Within revTPSS, monoclinic KSi2P3 (No. 15) is found to have a V/N of 22.6 Å³/atom. Experiment gives it a volume of 22.44 Å³/atom (296 K, diffraction).